Calculated properties

crystal & symmetry & case & observed & theory & remark & result \\
\hline
W2TiMoSi4 & Pmm2 & - & - & DFT-r2SCAN & - & lattice parameter a 3.147 Å; length of lattice vector b 7.398 Å; c-axis length 10.14 Å \\
Bi4SeS2 & R-3m & neutral vacant Se site, 28 atoms/cell & - & vdW-DF-cx & - & density of states N(E) averaged over approximately EF ± 0.4 eV 0.288 states/eV per atom \\
SrCuAs(11-20) surface & P6_3/mmc & 6.3 Å slab & - & WC & - & E_vac − E_VBM 3.4 eV \\
Li2OsCl6 & R-3 & - & - & DFT (LDA) & - & density of states N(E) averaged over approximately EF ± 0.2 eV 0.617 states/eV per atom; spin polarization around the Fermi energy -93.98 %; largest local spin magnetic moment μ_spin 1.378 μ_B \\
Ga8N3P3Sb2 & Pm & neutral Ga on the Sb site (site 1 of 2), 32-atom host supercell, chemical potentials taken from the elemental phases & - & DFT (LDA) & doubtful: it includes the strain energy of another functional's geometry & ΔEf 0.5 eV \\
FrKCl2 & R-3m & (11-20) surface, 4.7 Å film & - & HLE16 & - & E_vac − E_VBM 7.0 eV \\
UMn4P2(001) surface & P4_2/mnm & 3.6 Å slab & - & DFT-r2SCAN & doubtful & density of states N(E) averaged over approximately EF ± 0.2 eV 0.859 states/eV per atom; spin polarization around the Fermi energy -41.43 %; largest local spin magnetic moment μ_spin 2.325 μ_B \\
SrCa2Au3(101) surface & P4/mmm & 10.3 Å slab & - & WC & - & density of states N(E) averaged over approximately EF ± 0.2 eV 0.565 states/eV per atom \\
A15 Nb3Ga & - & - & volume 17.21 Å³/atom (diffraction) & DFT-PBEsol & - & volume per atom 17 A^3/atom \\
Zr5W & P-1 & - & - & DFT-r2SCAN & - & lattice parameter a 3.429 Å; length of lattice vector b 5.824 Å; c-axis length 7.333 Å; ρ_calc 8.097 g cm⁻³; mean nearest-neighbour distance 2.891 Å; avg. distance from W to its 8 NNs 2.863 Å \\
Ni4Al(001) surface & Imma & 11.9 Å slab & - & DFT-HSE06 & doubtful & work function Φ 4.0 eV \\
BaPt2Sb2(110) surface & C2/m & 4.8 Å slab & - & DFT (LDA) & - & density of states N(E) averaged over approximately EF ± 0.2 eV 0.533 states/eV per atom \\
AgIn(100) surface & P2_1/m & 6.5 Å slab & - & DFT-HSE06 & - & work function Φ 3.9 eV \\
NbMoCo4(10-10) surface & P-3m1 & 4.0 Å slab & - & DFT-PBEsol & - & density of states N(E) averaged over approximately EF ± 0.2 eV 1.263 states/eV per atom; spin polarization around the Fermi energy -12.45 % \\
ZrPt7Ge2(100) surface & I4/mmm & 6.0 Å slab & - & DFT-PBEsol & - & surface energy 2.0 J/m^2 \\
RuTlTeO6(11-20) surface & P312 & 5.3 Å slab & - & DFT-HSE06 & doubtful & EA 6.3 eV \\
HfTi2Te6 & P-31m & - & - & HSE06+D3(BJ) & - & density of states N(E) averaged over approximately EF ± 0.4 eV 0.287 states/eV per atom \\
RuIr & P-6m2 & Ir-site Ni (next to 12 Ir), x_Ni = 25% & - & DFT-r2SCAN & doubtful: the average over energy may be far from the value at the Fermi level itself, and can even change the other way & density of states N(E) averaged over approximately EF ± 0.4 eV 0.952 states/eV per atom \\
SnGe5Se12 & C2 & - & - & WC & doubtful: it includes the strain energy of another functional's geometry & ΔH_mix relative to GeSe2 (Fdd2) and SnSe2 (Fdd2) -3.381 meV/atom \\
GeSi6C & R3m & - & - & DFT-r2SCAN & - & volume per atom 18 A^3/atom \\
CaMgAl(10-10) surface & P-62m & 13.5 Å slab & - & HSE03 & - & calculated bandgap energy 0.0 eV \\
LaYSn2Sb2O12 & P31m & - & - & DFT-r2SCAN & - & ρ_calc 5.990 g cm⁻³; mean nearest-neighbour distance 2.056 Å; lattice parameter a 5.322 Å; c-axis length 10.18 Å; avg. distance from La to its 3 NNs 2.316 Å; avg. distance from Y to its 3 NNs 2.185 Å \\
Sc3NO3 & P2_1/m & O-site F (site 3 of 3), sublattice concentration 1/12 & - & DFT-r2SCAN & doubtful & substitution energy 0.6 eV \\
Ba2Cu2O3 & - & (100) surface slab, ~13 Å thick, indexed on the ordered crystal's axes, outermost Ba replaced by Pb & - & DFT-PBEsol & - & E_vac − E_VBM 4.4 eV \\
Ag2ZnSiS2Te2 & Fmm2 & - & - & N12 & - & formation enthalpy -0.2 eV per atom \\
HfZrCu6(11-20) surface & R-3 & 11.1 Å slab & - & vdW-DF3-opt2 & - & work function Φ 5.0 eV \\
Ti4TaV3C4 & R3m & - & - & DFT-HSE06 & - & density of states N(E) averaged over approximately EF ± 0.4 eV 0.535 states/eV per atom \\
La2Ni4AlP3 & P-4m2 & Al-site Zn, sublattice concentration 1/4 & - & r2SCAN+rVV10+SOC & - & substitution energy 0.5 eV \\
MgHgZn2Se4 & Cm & Hg-site Ag, sublattice concentration 1/4 & - & DFT-HSE06 & - & calculated largest energy gap near the Fermi level 1.512 eV; calculated gap between the highest occupied and lowest unoccupied levels 0.000 eV \\
Cd2HgS3 & Cmc21 & - & - & DFT-HSE06 & - & lattice parameter a 12.52 Å; length of lattice vector b 7.231 Å; c-axis length 6.800 Å; ρ_calc 5.626 g cm⁻³; mean nearest-neighbour distance 2.550 Å; avg. distance from Cd to its 4 NNs 2.549 Å \\
φ-AgIn2 & I4/mcm & Sc substituting for Ag, 1 in 8 & - & DFT-HSE06 & - & substitution energy -0.3 eV \\
InBr3 & C2/m & - & a = 6.646, b = 11.641, c = 6.633 Å (diffraction, on the paper's own axes), density 4.74 g/cm³ (298 K) & HSE06+D3 & - & lattice parameter a 6.795 Å; length of lattice vector b 11.76 Å; c-axis length 6.910 Å; ρ_calc 4.498 g cm⁻³; mean nearest-neighbour distance 2.689 Å; angle between the a and c axes of the conventional cell 108.5 ° \\